{"formula": "molybdenum monoboride (MoB)", "sg": "Pnma", "observed": "MoB (phase not stated): formation enthalpy = -21 kcal/mol, or -0.455 eV/atom (298 K)", "xc": "r2SCAN", "heat of formation [eV atom⁻¹]": -0.48}
{"formula": "SrNiF6", "sg": "R-3m", "xc": "r2SCAN", "compression modulus [GPa]": 67}
{"formula": "CuTiCl6", "sg": "P-421m", "xc": "r2SCAN+U", "remark": "the magnetic order is undecided", "magnetic moment [Bohr magnetons per atom]": 0.12}
{"formula": "antimony sulfoiodide (SbSI)", "sg": "Pnma", "observed": "volume = 29.49 Å³/atom (diffraction)", "xc": "r2SCAN", "mean atomic volume [Å³/atom]": 31.9}
{"formula": "GdOI", "sg": "P4/nmm", "xc": "r2SCAN+rVV10", "heat of formation [eV atom⁻¹]": -3.00}
{"formula": "RbCu3O2", "sg": "C2/c", "xc": "PBEsol", "theoretical density [g/cm³]": 4.21}
{"formula": "KTaV2O8", "sg": "P-3m1", "xc": "r2SCAN", "theoretical density [g/cm³]": 3.83, "atomization energy per atom [eV atom⁻¹]": 6.13}
{"formula": "RhPdPt2", "sg": "P4/mmm", "xc": "PBE", "heat of formation [eV atom⁻¹]": 0.00}
{"formula": "Bi4CuCoO8", "sg": "P-4", "xc": "r2SCAN+U", "magnetic moment [Bohr magnetons per atom]": 0.00}
{"formula": "Co2O(PO4)", "sg": "Pnma", "xc": "r2SCAN+U", "mean atomic volume [Å³/atom]": 10.8}
{"formula": "TiMoCl6", "sg": "C2", "xc": "r2SCAN+U+rVV10", "magnetic moment [Bohr magnetons per atom]": 0.25}
{"formula": "LiSr2AlGe2", "sg": "P-6m2", "xc": "r2SCAN", "theoretical density [g/cm³]": 3.85, "atomization energy per atom [eV atom⁻¹]": 3.26, "density of states at the Fermi level [per eV per atom]": 0.43}
{"formula": "Ca3NbN3", "sg": "Cmcm", "xc": "r2SCAN", "mean atomic volume [Å³/atom]": 17.1}
{"formula": "Mg2NiSn", "sg": "P63/mmc", "xc": "r2SCAN", "heat of formation [eV atom⁻¹]": -0.22}
{"formula": "ordered Cs0.75Rb0.25Pb", "sg": "Cc", "xc": "HSE06", "calculated bandgap [eV]": 0.86}
{"formula": "Li3AlSiO5", "sg": "Pna21", "observed": "volume = 9.91 Å³/atom (296 K, diffraction)", "xc": "r2SCAN", "mean atomic volume [Å³/atom]": 9.9}
{"formula": "Zr2FeCo3", "sg": "R-3m", "xc": "PBE", "mean atomic volume [Å³/atom]": 13.9}
{"formula": "Ba3Ru2O7", "sg": "I4/mmm", "xc": "r2SCAN", "heat of formation [eV atom⁻¹]": -2.19}
{"formula": "Hg3ICl", "sg": "I4mm", "xc": "rev-vdW-DF2", "mean atomic volume [Å³/atom]": 37.8}
{"formula": "β-K2Hg3Ge2S8", "xc": "r2SCAN+rVV10", "magnetic moment [Bohr magnetons per atom]": 0.00}
{"formula": "lead fluorosilicate (PbSiF6)", "sg": "F-43m", "xc": "PBE", "theoretical density [g/cm³]": 4.84, "formation energy ΔEcp relative to the most competing phases [meV atom⁻¹]": 19, "atomization energy per atom [eV atom⁻¹]": 4.67}
{"formula": "LaMn2TeO6", "sg": "P1", "xc": "r2SCAN", "heat of formation [eV atom⁻¹]": -2.14}
{"formula": "Mn2TiTcO6", "sg": "R-3", "xc": "r2SCAN+U", "magnetic moment [Bohr magnetons per atom]": 0.00}
{"formula": "YCu3Al4O12", "sg": "Im-3", "xc": "r2SCAN", "mean atomic volume [Å³/atom]": 9.0}